AuCa<sub>2</sub>O<sub>2</sub>I (R-3m) by r2SCAN => average volume per atom 22 Å³/atom
Mg2Hg2Zn3S7 (Cm) by PBEsol => average volume per atom 22 Å³/atom
Co<sub>5</sub>RuMoW (C2), -0.8% uniaxial strain along [010] by PBEsol => average volume per atom 12 Å³/atom
ordered Cd<sub>0.2</sub>Zn<sub>0.8</sub>S<sub>0.4</sub>Se<sub>0.6</sub> (Imm2), -3% biaxial strain in the (100) plane by PBEsol+D3(BJ) => average volume per atom 21 Å³/atom
beryllium nitride (P6<sub>3</sub>/mmc), -1.5% biaxial strain in the (0001) plane by rMS-RPBEl => average volume per atom 7 Å³/atom [measured: unstrained Be3N2 (Ia-3): volume = 6.75 Å³/atom (diffraction)]
Ga<sub>2</sub>Ca<sub>6</sub>O (Fm-3m) by vdW-DF3-opt1 => average volume per atom 25 Å³/atom
NbPdSi (Pnma), +1.2% biaxial strain in the (010) plane by r2SCAN => average volume per atom 15 Å³/atom
Ni<sub>5</sub>PtCoPd<sub>3</sub> (Pm), +3% biaxial strain in the (001) plane by PBEsol => average volume per atom 13 Å³/atom
α-quartz GeO2 (P3121), +0.75% uniaxial strain along [1-100] by HSE06 => average volume per atom 14 Å³/atom [measured: unstrained GeO2 (P3121): volume = 13.54 Å³/atom (298 K, diffraction)]
Y2VAsO8 (I-4) by AM05 => average volume per atom 12 Å³/atom
Lu2S3 (Fddd) by LDA => average volume per atom 22 Å³/atom
Co<sub>4</sub>TiSi<sub>3</sub> (I4/mmm), at 9 GPa by PBEsol => average volume per atom 11 Å³/atom